DFT-HSE06 run on SiClF2 (space group P-1, No. 2) finished: computed direct band gap = 2.91 eV
DFT-HSE06 run on KAg3S2 (space group P-3m1, No. 164) finished: computed direct band gap = 2.97 eV
DFT-HSE06 run on scheelite-type BiAsO4 finished: computed direct band gap = 4.47 eV
HSE06+D3 run on SbSeBr (space group Pnma) finished: computed direct band gap = 2.12 eV, ρ_calc = 5.73 g/cm³, energy above the convex hull of competing phases = -32 meV per atom [experimental value: density = 5.57 g/cm³ (298 K, X-ray)]
DFT-HSE06 run on TlSbO2 (space group C2/c) finished: computed direct band gap = 2.91 eV
DFT-HSE06 run on Li3NbS4 (space group P-43m) finished: computed direct band gap = 3.35 eV
DFT-HSE06 run on SrPbO3 (space group Cmcm, No. 63) finished: computed direct band gap = 2.35 eV [experimental value: SrPbO3 (Pnma): band gap = 1.76 eV (optical)]
DFT-HSE06 run on SrS2 (space group I4/mcm, No. 140) finished: computed direct band gap = 3.04 eV